Q: What does GLLB-SC give for ilmenite-type zinc metatitanate in No. 148 (remark: doubtful)?
A: The electron effective mass is 3.19 electron masses.

Q: What does rev-vdW-DF2 give for LiFeH4 in No. 65?
A: The magnetic moment is 0.29 μB per atom.

Task: estimate the GGA-PBEsol result for SnSi7 in P3m1 (+2.4% uniaxial strain along [0001]).
Answer: density of states within about 0.2 eV of the Fermi level 0.134 states/eV per atom, energy relative to the unstrained cell 6.462 meV/atom and uniaxial stress, positive in tension 3.933 GPa

Task: estimate the GGA-PBE result for ordered Ba0.8Sr0.2ZrO3 in No. 65 (ε_biax = +0.75% in the (001) plane).
Answer: volume 15.2 Å³ per atom

Q: What does GFN1-xTB (tight binding) give for Ga2AlAs3 in No. 44 (ε_biax = +2% in the (001) plane)?
A: The lowest optical phonon at the zone centre (negative if imaginary) is 63.66 cm⁻¹.

Task: estimate the GGA-PBE result for Cs2FeCdC6N6 in No. 225 (ε_biax = +1.2% in the (001) plane).
Answer: volume 20.1 Å³ per atom

Q: What does rVV10 give for AlB3N2As2 in No. 25?
A: The formation energy is -0.03 eV per atom.

Q: What does SevenNet-l3i5 (machine-learned potential) give for Ti2TaVC4 in No. 12 (-4.5% (001) biaxial strain, out-of-plane dimension fixed)?
A: The energy relative to the unstrained cell is 93.21 meV/atom and the mean in-plane stress, positive in tension is -35.83 GPa.

Q: What does r²SCAN give for Au2Br3 in No. 167?
A: The density of states within about 0.2 eV of the Fermi level is 0.806 states/eV per atom.

Task: estimate the GGA-PBE result for MgAgAs-type LuAuSn (at 2 GPa).
Answer: volume 24.0 Å³ per atom
When LuAuSn (F-43m) at ambient pressure is measured, the volume is 23.58 Å³/atom (diffraction).

Q: What does LDA give for iron monosulfide (FeS) in No. 129?
A: The formation energy is -0.75 eV per atom.
In the lab, FeS (pyrrhotite-α) shows a formation enthalpy of -100 kJ/mol (298 K).

Q: What does r²SCAN give for TaVO4 in Cmmm (on the lattice of TaNbO4)?
A: The mean distance to the nearest neighbour is 2.006 Å and the mean distance from the V site to its 6 nearest neighbours is 2.071 Å.